With B3LYP, we obtain for Ba3Sr2Ta2Nb2O15 [P3m1] a calculated largest spacing between adjacent energy levels near the Fermi level of 4.891 eV and a calculated electronic gap between occupied and empty levels of 4.891 eV.
Calculations on a slab model of the (0001) surface of zirconium (about 8 Å thick, with Nb for the outermost Zr) with GGA-PBE yield an average nearest-neighbour interatomic distance of 2.807 Å, a vertical height h between the lowest and highest atoms of 5.408 Å and a nearest-neighbor distance between a substituted site and the rest of the film of 2.704 Å.
With HSE, we obtain for the (11-20) surface of In4AlP3As2 [R3m] (4.2 Å film) a calculated minimum direct band gap of 2.561 eV.
Calculations on Bi₃Br₂O₈SbY₂ [I4mm, tetragonal] with MACE-MPA-0+D3(BJ) (machine-learned potential) yield a bulk elastic modulus of 85 GPa.
Calculations on P_Se (site 2 of 4) in Cd₃Hg₃S₂Se₄ [P3m1, trigonal] (1 in 12) with GGA-PBEsol (remark: doubtful: the moment doesn't fit the electron count, so bands are partly filled on this k-mesh) yield a cell spin magnetic moment of 0.556 Bohr magnetons and a max. atomic spin moment ms of 0.061 Bohr magnetons.
With GGA-PBE, we obtain for Cs₄F₁₂IrPt [P3̄m1, trigonal] an a of 6.348 Å and a unit cell dimension c of 10.51 Å.
With r²SCAN+rVV10, we obtain for a 2D sheet of NbS₂Se₂W [Cm, monoclinic] (2 layers) a work function of 5.9 eV.
Calculations on CdHgSeTe [R3m, rhombohedral] with GGA-PBE (remark: doubtful: it includes the strain energy of another functional's geometry) yield an E_form of -0.3 eV atom⁻¹.
With GGA-PBE, we obtain for the β-germanium nitride (0001) surface (6.2 Å film) an IP of 6.2 eV.
Calculations on a 2D sheet of cadmium chloride [R3̄m, rhombohedral] (1 layer) with HSE yield a calculated bandgap energy of 5.2 eV. Experimentally, bulk CdCl2 (R-3m) has a band gap of 6.4 eV (single crystal, near-normal-incidence reflectance).
Calculations on the BrClCs₂O₆ (010) surface [Cm, monoclinic] (6.4 Å film) with HSE06@PBE yield an electron affinity χ of 1.5 eV.
Calculations on Sn_Sb in In₃P₂Sb [P3m1, trigonal] (1 in 4) with GGA-PBEsol yield a substitution energy E_sub of 0.4 eV.
Calculations on the wurtzite gallium antimonide (101̄0) surface (11.2 Å film) with LAK yield an IP of 4.6 eV. In experiments on GaSb (F-43m), the ionisation energy is 4.76 eV.
Calculations on CdMgO₈Zn₆ [Cm, monoclinic] with GGA-PBE yield a CBM effective mass of 0.16 m_e.
Calculations on Ba₂O₆SnTi [P4/mmm, tetragonal] with GGA-PBE yield a V/N of 14 Å3/atom.
With SevenNet-l3i5 (machine-learned potential), we obtain for SnGeSi2O8 [P1] a V/N of 21 Å3/atom.
Calculations on the (001) surface of rock-salt HfN [Fm-3m] (9.1 Å film) with r²SCAN (remark: doubtful: it includes the strain energy of another functional's geometry) yield a surface formation energy of 1.7 J/m2.
With GGA-PBE, we obtain for V_Zr⁰ (site 4 of 4) in CN₇Zr₈ [P1̄, triclinic] (32-atom cell) a DOS near EF (about ±0.4 eV) of 0.275 states/eV per atom.
With r²SCAN, we obtain for CdFeO₂ [I4₁22, tetragonal] (remark: doubtful: the cell and its end members may not have kept one structure) a mixing energy relative to FeO and CdO in the P42/mmc structure of -61.05 meV/atom.
With GGA-PBEsol, we obtain for the D019 Co₃Nb (0001) surface (4.1 Å film) (remark: doubtful: it includes the strain energy of another functional's geometry) a surface formation energy of 2.9 J/m2.
With GGA-PBE, we obtain for ScAlN2 [R-3m] an a of 3.057 Å, a unit cell dimension c of 14.82 Å, a ρ_calc of 4.149 g/cm3, an average nearest-neighbour interatomic distance of 2.128 Å and a mean Al–neighbor distance (6 nearest neighbors) of 2.100 Å.
With GGA-PBE, we obtain for a slab model of the (112̄0) surface of HgIn (about 7 Å thick, with Pb for the outermost Hg) (remark: doubtful) a work function of 3.7 eV.
With LDA, we obtain for the ordered Ga₀.₅Al₀.₅ (100) surface [C2/m, monoclinic] (14.2 Å film) a work function of 4.3 eV.
With GGA-PBE, we obtain for the gallium dichloride (001) surface [Pnna, orthorhombic] (4.7 Å film) a calculated minimum direct band gap of 4.129 eV.